Computed values

Task: estimate the r2SCAN result for LaPbSbO6 (P312) (-1% biaxial strain in the (11-20) plane).
Answer: V/N 15 Å³ per atom

Task: estimate the LDA result for wurtzite aluminum antimonide.
Answer: V/N 28 Å³ per atom
As measured, AlSb (F-43m) has a volume of 28.86 Å³/atom (diffraction).

Q: What does PET-MAD-S 1.6+D3(BJ) (machine-learned potential) give for uzonite (tetraarsenic pentasulfide) (pressure: 2 GPa)?
A: The lowest ω_opt(Γ) (< 0 if imaginary) is 31.09 cm⁻¹.

Task: estimate the PET-MAD-S 1.6 (machine-learned potential) result for Ba2Cd3AuGe4 (barium cadmium gold germanide) (C222).
Answer: G_VRH 27.95 GPa, Hill-averaged Young's modulus 71.73 GPa, Poisson's ratio (Hill) 0.283, polycrystalline longitudinal elastic wave velocity vl 3.501 km/s, polycrystalline transverse sound velocity 1.926 km/s and θD from the mean sound velocity 220.9 K

Q: What does r2SCAN give for WTaSi2 (tungsten tantalum silicide) (P-6m2)?
A: The density is 11.35 g/cm³, the average distance from each atom to its closest neighbor is 2.548 Å, the lattice constant a is 3.098 Å, the c-axis length is 7.408 Å and the mean Ta-site bond distance (CN = 6) is 2.630 Å.

Task: estimate the HSE06 result for L12 AgPt3 (Pm-3m) ((001) plane strained biaxially by +2.4%) (remark: without LO-TO splitting).
Answer: maximum zone-center phonon frequency (no LO-TO splitting) 201 cm⁻¹

Task: estimate the vdW-DF2 result for L12 trinickel aluminide (under uniaxial strain of +2% in the [001] direction, other dimensions fixed) (remark: without LO-TO splitting).
Answer: maximum zone-center phonon frequency (no LO-TO splitting) 275 cm⁻¹

Q: What does optB86b-vdW give for IrNi intermetallic (P4/mmm) (fixed IrRh cell)?
A: The total magnetic moment per atom is 0.0 Bohr magnetons per atom.

Task: estimate the HSE06 result for CaAs2 (calcium arsenide) (Cmcm).
Answer: theoretical energy band gap 0.0 eV

Q: What does r2SCAN give for Sr2ScSbO6 (I4/m) (+1.6% biaxial strain in the (110) plane)?
A: The V/N is 13 Å³ per atom.

Q: What does PBEsol give for Co2Cu2In2TiZr (P-4m2) ((110) plane strained biaxially by -1.6%)?
A: The V/N is 15 Å³ per atom.

Task: estimate the SCAN result for SbSc2Se (P4/mmm).
Answer: V/N 23 Å³ per atom

Task: estimate the r²SCAN+rVV10 result for AuC2N3 (Cmcm) ((001) plane strained biaxially by -1.2%).
Answer: V/N 13 Å³ per atom

Task: estimate the MACE-MPA-0 (machine-learned potential) result for AgCuIn2S2Te2 (C2).
Answer: E_f -0.4 eV per atom

Q: What does HSE06 give for MgMn2O3 (C2/m)?
A: The largest local magnetic moment (spin contribution) is 4.392 Bohr magnetons.

Q: What does PBEsol give for Ca2Cl2Te (P-3m1)?
A: The lowest ω_opt(Γ) (< 0 if imaginary) is 109.0 cm⁻¹, the direction-averaged optical dielectric constant is 4.575, the direction-averaged lattice contribution to the thermal conductivity at 300 K is 1.877 W/(m·K), the lattice thermal conductivity κ⊥ (normal to c) at 300 K is 1.847 W/(m·K), the κph ∥ c at 300 K is 1.938 W/(m·K) and the average lattice thermal conductivity of the isotopically pure crystal at 300 K is 1.889 W/(m·K).

Task: estimate the SevenNet-0+D3(BJ) (machine-learned potential) result for STeW (R3m) ((0001) biaxial strain, ε∥ = +2%, ε⊥ = 0).
Answer: strain energy Es 8.219 meV/atom and average in-plane stress (tensile positive) 3.075 GPa

Q: What does r2SCAN give for AgIn4AlSe8 (silver indium aluminum selenide) (P-42m)?
A: The theoretical minimum vertical band gap is 0.963 eV.

Q: What does SG4 give for Hf2WAl3 intermetallic (R-3m) (under uniaxial strain of +3% in the [0001] direction, other dimensions fixed)?
A: The near-Fermi-level density of states (DOS, window half-width ≈ 0.2 eV) is 0.650 states/eV per atom, the strain energy Es is 12.56 meV/atom and the tension-positive uniaxial stress is 7.719 GPa.

Q: What does r²SCAN+D3(BJ) give for HfS2Te2Zr (Cm) ((100) plane strained biaxially by +1%)?
A: The maximum first-shell S–neighbour separation r_max is 2.571 Å and the out-of-plane strain normal to (100) is -0.498 %.

Task: estimate the r2SCAN result for SbRh3 (Pm-3m).
Answer: near-Fermi-level density of states (DOS, window half-width ≈ 0.2 eV) 0.459 states/eV per atom and mean Fermi velocity ⟨vF⟩ 3.764 10⁵ m/s

Q: What does PBEsol give for BrCaClI2Rb2 (Immm)?
A: The theoretical energy band gap is 4.0 eV.

Q: What does PBEsol give for N2SeSr4 (Cmcm)?
A: The E_f is -1.0 eV per atom.

Task: estimate the PET-MAD-S 1.6 (machine-learned potential) result for TaZrWSi6 (tantalum zirconium tungsten silicide) (Fmm2).
Answer: V/N 15 Å³ per atom